DFT results

crystal & space group & case & method & remark & result & experiment \\
\hline
orthorhombic Pb2HfZrO6 & Amm2 & (2+2) SL & PBEsol & - & hole effective mass (harmonic mean over directions) 0.569 m_0 & - \\
hexagonal LaCmBr3Cl3 & P-6 & (1+1) SL & r2SCAN & doubtful & average electron effective mass 8.90 m_0 & - \\
tetragonal ZrNbGa & P4/nmm & - & SCAN & - & spectral reflectance at 589 nm 48.31 %; index of refraction n for 589 nm light 3.103; imaginary refractive index (589 nm) 2.679; index of refraction n for 193 nm light 1.781; imaginary refractive index (193 nm) 1.851 & - \\
monoclinic TaTiCo2Pt2Al2 & P2/m & (2+2) SL & PBEsol & - & D(E) averaged from about 0.4 eV below to about 0.4 eV above E_F 0.756 states/eV per atom & - \\
SrNiRuSi2 & I-4m2 & - & SevenNet-0 (machine-learned potential) & - & mean atomic volume 17.9 A^3/atom & - \\
cristobalite-type GeO2 & P41212 & - & PET-OMat-S+D3(BJ) (machine-learned potential) & - & mean atomic volume 14.6 A^3/atom & GeO2 (P42/mnm): volume = 9.21 Å³/atom (diffraction) \\
UPt4Sn & F-43m & - & r2SCAN & - & ΔE_f -0.62 eV/atom & - \\
monoclinic BiTaO4 & P2/c & - & MACE-MPA-0 (machine-learned potential) & - & ΔE_f -2.41 eV/atom & - \\
rhombohedral Lu4Sb2BiAs & R-3m & (1+1) SL & PET-MAD-S 1.6 (machine-learned potential) & - & ΔE_f -1.24 eV/atom & - \\
post-perovskite MgGeO3 & Cmcm & - & MACE-MPA-0 (machine-learned potential) & - & ΔE_f -2.14 eV/atom & MgGeO3 (phase not stated): formation enthalpy = -1208.3 kJ/mol (298 K) \\
TaNbN2 & Pbcm & 2 + 2 superlattice & rev-vdW-DF2 & - & D(E) averaged from about 0.4 eV below to about 0.4 eV above E_F 0.196 states/eV per atom & - \\
Fe3Pt & Pmmn & - & PET-OMat-S (machine-learned potential) & - & compression modulus 105 GPa & - \\
hexagonal TiNb & P-6m2 & (1+1) SL & r²SCAN+rVV10 & - & calculated E_g 0.00 eV & - \\
monoclinic Ba4Cu3Ag3 & P2/m & (1+1) SL & PET-OMat-S (machine-learned potential) & - & mean atomic volume 32.1 A^3/atom & - \\
tetragonal Ga3P2As & I-4m2 & - & evGW@r²SCAN & - & calculated E_g 2.11 eV & - \\
CuAl2-type Ta2Ni & I4/mcm & - & LDA & - & spectral reflectance at 589 nm 59.25 %; index of refraction n for 589 nm light 3.009; imaginary refractive index (589 nm) 3.670; index of refraction n for 193 nm light 1.426; imaginary refractive index (193 nm) 2.176 & - \\